Computed values

r²SCAN gives LiPN2 (I-42d) a net magnetic moment of 0.00 μB/atom.
r²SCAN gives the (110) surface plane of Ti2Zn3O7 (Cmc21, no. 36) a surface energy of 1.05 J/m2.
r²SCAN predicts that ordered Hf0.75Ti0.25SiO4 (P-4m2, no. 115) has a density of 6.25 g/cm³, an energy above competing phases of 44 meV/atom and a cohesive energy of 7.00 eV/atom.
r²SCAN predicts that CaY2O4 (Pnma) has a volume of 13.9 Å³/atom.
r2SCAN+rVV10 predicts that Ba2MgO3 (C2/c) has a volume of 17.4 Å³/atom.
r²SCAN predicts that the dilute limit of O doping in Ta2Sc4C5 (Cm, no. 8) has a heat of solution of O on C's site of -6.42 eV, a heat of solution of O on C's site at saturation of 0.39 eV and a change of volume by one atom of O on C's site of -3.5 Å³.
r²SCAN predicts that ordered Mg0.25Zn0.75O (P63mc, no. 186) has a density of 4.99 g/cm³, an energy above competing phases of 25 meV/atom and a cohesive energy of 4.11 eV/atom.
r²SCAN predicts that BiRuS (P21/c) has a bulk modulus of 126 GPa.
r²SCAN gives the (311) surface of C54 TiGe2 (Fddd) a work function of 4.32 eV.
r2SCAN+rVV10 gives KCaSb (P4/nmm) a formation energy of -0.97 eV/atom.
r²SCAN gives Ti9CsB12Sb6 (P-31m, no. 162) a shear modulus of 35 GPa and a Young's modulus of 90 GPa.
r²SCAN predicts that platinum digermanide (PtGe2) (Pnnm, no. 58) has a bulk modulus of 126 GPa.
r²SCAN predicts that TaN (Pm-3m) has a volume of 12.6 Å³/atom. When TaN (P6/mmm) is measured, the volume is 11.28 Å³/atom (diffraction).
r2SCAN+rVV10 gives the (111) surface plane of RuNb3 (Fm-3m, no. 225) a surface energy of 3.24 J/m2.
r2SCAN+U gives copper(I) phosphate (Cu3PO4) (P-43n, no. 218) a net magnetic moment of 0.00 μB/atom.
r²SCAN predicts that VZnMgBiO6 (P21/m, no. 11) has a hole self-trapping energy of 0.32 eV and a depth of the self-trapped hole's level of 0.75 eV.
r²SCAN predicts that Nb4CoGa (Cmmm) has a bulk modulus of 177 GPa.
r2SCAN+rVV10 gives Ga14InSb3As12 (I-4, no. 82) a bulk modulus of 69 GPa.
r²SCAN gives AlScSe3 (C2/m, no. 12) a density of 4.19 g/cm³, an energy above competing phases of 58 meV/atom and a cohesive energy of 4.49 eV/atom.
r2SCAN+D4 gives SiS2 (P-3c1) a volume of 19.1 Å³/atom. Measurements on SiS2 (I-42d) find a volume of 21.34 Å³/atom (diffraction).
r²SCAN gives the (212) surface plane of Pt2IrTi (P4/mmm, no. 123) a surface energy of 2.52 J/m2.
r²SCAN gives SrZnAlF7 (C2/c) a shear modulus of 33 GPa and a Young's modulus of 88 GPa.
r²SCAN gives AlAcN2 (Pmmn, no. 59) a formation energy of -1.38 eV/atom.
r²SCAN predicts that Ga12PdGd4 (Im-3m, no. 229) has a net magnetic moment of 0.00 μB/atom.